Simulation summary

Calculations on Mo1 O6 W1 in No. 35 with WC (remark: doubtful) yield a hole effective mass mh* harmonically averaged over directions of 1.692 m0. With AM05, we obtain for Ge1 Hf2 O6 in No. 5 a hole effective mass mh* harmonically averaged over directions of 4.232 m0. With PBEsol, we obtain for Al3 Ga1 In2 P6 in No. 115 a hole effective mass mh* harmonically averaged over directions of 0.260 m0. Calculations on cubic perovskite STO (+3% uniaxial strain along [111], other dimensions held) with rSCAN yield a hole effective mass mh* harmonically averaged over directions of 1.216 m0. With SCAN, we obtain for Al5 P3 Sb2 in No. 160 a hole effective mass mh* harmonically averaged over directions of 0.259 m0. Calculations on scheelite-type sodium lanthanum tungstate in No. 82 (+3% uniaxial strain along [001], other dimensions held) with r2SCAN+rVV10 yield a hole effective mass mh* harmonically averaged over directions of 2.627 m0. Calculations on Cl7 I1 Pb4 in No. 6 with vdW-DF-cx yield a hole effective mass mh* harmonically averaged over directions of 1.991 m0. Calculations on Ta2O5 in Cm (+3% uniaxial strain along [001]) with PBE yield a hole effective mass mh* harmonically averaged over directions of 2.391 m0, a strain-induced change in total energy of 9.713 meV/atom and a uniaxial stress (tension positive) of 8.031 GPa. Calculations on KAuS5 in Ibam (+1.2% shear strain between [010] and [001]) with PBE (remark: doubtful: the differences between the cells may be largely numerical noise or rounding) yield a hole effective mass mh* harmonically averaged over directions of 1.786 m0. Calculations on VCoSi in F-43m with PBEsol yield a hole effective mass mh* harmonically averaged over directions of 0.670 m0, a Voigt–Reuss–Hill shear modulus of 112.4 GPa, a Young's modulus E in the Hill approximation of 286.0 GPa, an elastic constant C11 of 348.6 GPa and an elastic constant C12 of 140.2 GPa. With PBEsol, we obtain for Ga1 In6 P7 in No. 160 a hole effective mass mh* harmonically averaged over directions of 0.128 m0. Calculations on MgZnAl4O8 in F-43m with PBEsol (remark: doubtful) yield a hole effective mass mh* harmonically averaged over directions of 1.070 m0. With PBE, we obtain for Ca2 Na1 O10 V3 in No. 123 (remark: doubtful: the gap is so narrow that the bands may be inverted) a hole effective mass mh* harmonically averaged over directions of 2.009 m0. With PBEsol, we obtain for CdInAlO4 in R3m (-2% uniaxial strain along [11-20]) (remark: doubtful: the differences between the cells may be largely numerical noise or rounding) a hole effective mass mh* harmonically averaged over directions of 2.441 m0. With PBEsol, we obtain for Ba1 Cd2 P2 in No. 164 (+1% biaxial strain in the (11-20) plane, other dimensions held) a hole effective mass mh* harmonically averaged over directions of 0.134 m0. Calculations on Mg1 O5 Zn4 in No. 82 (+2% biaxial strain in the (001) plane) with PBEsol yield a hole effective mass mh* harmonically averaged over directions of 0.533 m0, a strain-induced change in total energy of 2.618 meV/atom and a mean biaxial stress (tension positive) of 1.777 GPa. With PBE, we obtain for Ba3ZrHf2O9 in P-3m1 a hole effective mass mh* harmonically averaged over directions of 1.138 m0. With PBEsol, we obtain for Cs1 K1 Mg1 Se2 in No. 115 (at 1.5 GPa) (remark: doubtful) a hole effective mass mh* harmonically averaged over directions of 1.252 m0. Calculations on cubic mercury(II) fluoride (at 2.5 GPa) with GLLB-SC yield a hole effective mass mh* harmonically averaged over directions of 2.569 m0. Calculations on an isolated sheet of S2 Sn1 Zn1 with PBEsol (remark: doubtful) yield a hole effective mass mh* harmonically averaged over directions of 0.306 m0. Calculations on K1 Li1 O6 Ta2 in No. 146 with GLLB-SC yield a hole effective mass mh* harmonically averaged over directions of 1.885 m0. With GFN1-xTB (tight binding), we obtain for Pt2 S8 Sn1 Ti1 in No. 12 (+1.2% biaxial strain in the (001) plane) (remark: doubtful: it relaxed to a cell whose proportions differ from the given one's by over 8%) a hole effective mass mh* harmonically averaged over directions of 0.747 m0, a strain-induced change in total energy of 1.131 meV/atom and a mean biaxial stress (tension positive) of 0.783 GPa. Experimentally, unstrained MoS2 (2H, P63/mmc) has a hole mass of 0.8 m_e (in the basal plane, 20 K, ARPES). With PBE+D3(BJ), we obtain for 3R-MoS2 in R3m (+2.4% uniaxial strain along [11-20]) a hole effective mass mh* harmonically averaged over directions of 0.639 m0, a strain-induced change in total energy of 5.941 meV/atom and a uniaxial stress (tension positive) of 4.664 GPa. Calculations on aluminium selenide in No. 146 (+2.25% biaxial strain in the (0001) plane, other dimensions held) with PBEsol yield a hole effective mass mh* harmonically averaged over directions of 1.294 m0, a strain-induced change in total energy of 6.931 meV/atom and a mean biaxial stress (tension positive) of 2.017 GPa.